Formula; Symmetry; System; Method; Volume [Å³/atom]; lab value
Ni1 Ru1; #156; -; PBEsol; 12.1; -
CsRbMg2Cl6; P-6m2; -1% biaxial strain in the (0001) plane; MACE-MPA-0 (machine-learned potential); 28.7; -
Fe1 Mn2 Ni1; #123; +1% equibiaxial strain in (100); MEAM (force field); 12.0; -
In2GaAs3; Cc; -; SevenNet-0 (machine-learned potential); 27.6; -
Pd1 Sb3; #204; -; PBEsol; 26.2; -
Ge5 Pb3 Sn2; #119; -; LAK; 33.0; -
Pb2TiRuO6; Pmm2; -; PBE; 12.7; -
Co1 Ir2 Pt1 Si4; #6; -; LDA; 13.5; -
ζ-Ta4C3; R-3m; -; PBE+D3(BJ); 12.2; -
Co4 Fe5 Pd1; #83; uniaxially strained by -0.8% along [110]; PET-OMat-S (machine-learned potential); 12.0; -
zinc-blende GaP; F-43m; -; PBE+D3(BJ); 20.4; volume = 20.24 Å³/atom (diffraction)
Gd2 Ge1 Mo1 O8; #82; -; PBE+U; 12.7; -
Mg2 O3 Zn1; #164; uniaxially strained by -1.5% along [0001]; PBEsol+D3(BJ); 9.2; -
B2 NiAl; Pm-3m; -; SevenNet-0 (machine-learned potential); 12.0; volume = 11.96 Å³/atom (diffraction)
YTaO4 (yttrium tantalate); #115; under 6 GPa; PBE; 11.3; YTaO4 (P2/c) at ambient pressure: volume = 12.21 Å³/atom (diffraction)
B2 C6 K1; #38; -; PBE; 14.0; -